Sr$_{2}$BiBr$_{2}$ [I4/mmm]
functional: DFT (r2SCAN)
formation enthalpy: -1.64 eV atom⁻¹

GeSbTe$_{3}$ [R$\bar{3}$]
functional: rVV10
remark: doubtful: differences from other cells or methods may come from unequal k-meshes, smearings or other settings; without LO-TO splitting
ω$_{max}$(Γ): 265 cm-1

2H-tin(IV) sulfide, -0.8% isotropic strain within the (10$\bar{1}$0) plane
functional: r2SCAN+D3(BJ)
remark: without LO-TO splitting
ω$_{max}$(Γ): 347 cm-1
lab value: unstrained SnS2 (P-3m1): highest zone-centre phonon = 339 cm⁻¹ (single crystal, room-temperature far-infrared reflectivity)

Ag2Au2Br3Cl5 [P1]
functional: r2SCAN+D3(BJ)
harmonic mean of the directional hole effective masses: 1.337 mₑ
Γ-point frequency of the computational cell's topmost phonon branch: 339.5 cm-1
energy of mixing ΔE$_{mix}$ (reference states: AgAuCl$_{4}$ and AgAuBr$_{4}$, both in space group C2/c): 0.430 meV per atom

Ta$_{4}$P$_{4}$Te$_{3}$Se [C2]
functional: DFT (r2SCAN)
crystallographic density D$_{x}$: 9.386 g/cm³
mean nearest-neighbour distance: 2.654 angstrom
lattice constant a: 6.225 angstrom
lattice constant b: 12.81 angstrom
lattice constant c: 6.223 angstrom
β angle of the conventional unit cell: 111.0 °

Si2Te [Cmcm]
functional: DFT (LDA)
remark: without LO-TO splitting
ω$_{max}$(Γ): 496 cm-1

RbO3 [P21]
functional: DFT (PBEsol)
density of states N(E) averaged over approximately E$_{F}$ ± 0.2 eV: 0.949 states/eV per atom

AlPt3 [Pm-3m]
functional: hybrid DFT (HSE06)
cell volume per atom: 14.6 A^3/atom

K2AgSb [Cmcm]
functional: DFT (PBEsol)
Γ-point frequency of the computational cell's topmost phonon branch: 196.7 cm-1

Ge3C [P3m1]
functional: PET-MAD-S 1.6 (machine-learned potential)
cell volume per atom: 17.0 A^3/atom

FeNi$_{2}$Cu [P4/mmm]
functional: DFT (PBEsol)
speed of sound (longitudinal, polycrystalline): 5.872 km/s
transverse elastic wave velocity in the polycrystal: 3.085 km/s
θ$_{D}$ from the mean sound velocity: 465.2 K

YLuO$_{3}$ [Pnma], +3% isotropic strain within the (001) plane
functional: DFT (r2SCAN)
static ε$_{r}$: 43.1